{"compound": "AlH3", "space_group": "Pnnm", "system": "(010) surface, 11.1 Å film", "expt.": "bulk AlH3 (R-3c): optical gap 3.72 eV (powder, UV-vis diffuse reflectance absorption edge)", "method": "HSE06@PBE", "calculated VBM–CBM gap [eV]": 3.93}
{"compound": "magnesium telluride MgTe", "system": "thin film exposing the (001) face, about 12 Å thick, with Se for the outermost Te", "method": "HSE06@PBE", "calculated VBM–CBM gap [eV]": 1.73}
{"compound": "beta-Li₂O₄S(001)", "system": "7.9 Å film", "method": "PBE", "calculated VBM–CBM gap [eV]": 5.64}
{"compound": "ordered Sn₀.₂₅Si₀.₇₅(112̄0)", "space_group": "P3m1", "system": "8.1 Å film, hydrogen-capped", "method": "LDA", "calculated VBM–CBM gap [eV]": 1.46}
{"compound": "cubic BaO₃Sn", "space_group": "Pm3̄m", "expt.": "band gap 3.1 eV (perovskite)", "method": "HSE06@PBE", "calculated VBM–CBM gap [eV]": 2.51}
{"compound": "galena (PbS)", "space_group": "Fm3̄m", "system": "(110) face, 6.4 Å film", "expt.": "bulk PbS (Fm-3m): band gap 0.4 eV (298 K)", "method": "HSE06", "calculated VBM–CBM gap [eV]": 0.00}
{"compound": "scandium indium aluminum oxide ScInAl₂O₆", "space_group": "Cm", "method": "LDA", "calculated VBM–CBM gap [eV]": 3.10}
{"compound": "MgCd3O4", "space_group": "Amm2", "method": "HSE06@PBE", "calculated VBM–CBM gap [eV]": 1.63}
{"compound": "AsIMg₂", "space_group": "P3m1", "method": "PBEsol", "calculated VBM–CBM gap [eV]": 1.55}
{"compound": "indium gallium aluminum arsenide InGa₇Al₂As₁₀", "space_group": "Pm", "method": "PBE0", "calculated VBM–CBM gap [eV]": 1.70}
{"compound": "PtNi3", "space_group": "C2/c", "system": "(001) surface, 5.5 Å film", "method": "LDA", "calculated VBM–CBM gap [eV]": 0.00}
{"compound": "Al₂AsGa₂P₃", "space_group": "Amm2", "method": "PBE", "calculated VBM–CBM gap [eV]": 1.41}